| Formula | Space group | Theory | Result | experimental value |
|---|---|---|---|---|
| CrB-type NbB | - | rev-vdW-DF2 | unit-cell edge length a 3.297 Å; unit-cell edge length b 8.731 Å; c-axis lattice parameter 3.163 Å | a = 3.297, b = 8.722, c = 3.165 Å (on the paper's own axes) |
| rhombohedral BiI₃ | - | optB88-vdW | unit-cell edge length a 7.597 Å; c-axis lattice parameter 20.852 Å | a = 7.516, c = 20.718 Å (diffraction) |
| Sc₅Ge₃ | P6₃/mcm | optB86b-vdW | unit-cell edge length a 7.906 Å; c-axis lattice parameter 5.848 Å | a = 7.94, c = 5.88 Å (hexagonal) |
| CsCl-type RhAl | - | r2SCAN-L | unit-cell edge length a 2.989 Å | a = 2.99 Å (CsCl type) |